Formula, Space group, Case, Functional, Remark, V/N [Å^3/atom], measured
RuPd2Si4, R-3m, -, DFT-HSE06, -, 15, -
FePtPd3Mn3, Pmm2, -, DFT-PBEsol, not the ground state, 14, -
Zr2N2Te, Immm, ε_biax = +1% in the (001) plane, DFT-r2SCAN, -, 20, -
Mn4P3, C2/m, at 12 GPa, DFT-PBEsol, -, 11, -
Ba3RhC3N3, P63/m, at 6 GPa, DFT-PBEsol, -, 19, -
wurtzite indium antimonide, -, -, DFT (LDA), -, 33, InSb (F-43m): volume 33.85 Å³/atom (diffraction)
KFeO3, Pm-3m, -, DFT-r2SCAN, -, 11, -
Na2BaSrB2O6, Cm, -, DFT-PBEsol, -, 13, -
Au7Cu, Fmmm, -, HSE12, -, 17, -
ZnAl2SnN4, Pm, "Pm ordered phase, 62% dissimilar pairs", PET-OMat-S (machine-learned potential), -, 12, -
NiPtAg12, P-1, -, DFT-r2SCAN, -, 17, -
RuAl2, Fm-3m, -, MACE-MPA-0 (machine-learned potential), -, 17, -
Mg4CdZnS6, P2/m, at 8 GPa, DFT-PBEsol, -, 16, -
MgY2Ag, P4/mmm, -, PET-OMat-S (machine-learned potential), -, 26, -
1T-titanium disulfide, P-3m1, uniaxially strained by -1% along [0001], GFN1-xTB (tight binding), doubtful: it relaxed to a cell whose proportions differ from the given one's by over 8%, 17, unstrained TiS2 (P-3m1): volume 19.14 Å³/atom (diffraction)
Ga3Al2P2Sb3, I-4m2, -, SevenNet-l3i5 (machine-learned potential), -, 26, -
rock-salt cupric oxide, -, -, DFT-r2SCAN, -, 9, CuO (C2/c): volume 10.11 Å³/atom (diffraction)
Ti3S4SeTe, P3m1, at 8 GPa, DFT (LDA), -, 17, -
ScZrTaO6, P42nm, at 15 GPa, DFT-r2SCAN, -, 12, -
PbTiAs2O8, C2/m, ε_biax = +1.5% in the (010) plane, SevenNet-l3i5 (machine-learned potential), -, 15, -
SnWSe4, P2/m, -, rVV10, -, 25, -
B20 CrGe, P213, -, rSCAN, doubtful, 14, -
PuPd, Pnma, -, rVV10, -, 24, volume 23.62 Å³/atom (diffraction)
Zr4TiTaN6, Amm2, ε_biax = -1% in the (100) plane, DFT-r2SCAN, -, 11, -
YLu2TaO7, Cmcm, ε_biax = +1.5% in the (001) plane, DFT-PBEsol, -, 13, -
PbSeS, P-4m2, -, rev-vdW-DF2, -, 28, -
Sn2TiSe6, P-31m, -, r2SCAN+rVV10, -, 25, -
CaAc2O4, I4/mmm, -, DFT-PBEsol, -, 17, -
WMo2Si2C5, P3m1, -, SevenNet-l3i5 (machine-learned potential), -, 12, -
Cr2Fe, Fmmm, -, DFT-PBEsol, -, 11, -
NaCu2VS4, P-42m, -, DFT-PBEsol, -, 24, -
ThSi2-type YSi2, I41/amd, -, DFT-r2SCAN, -, 19, YSi2 (P6/mmm): volume 17.53 Å³/atom (diffraction)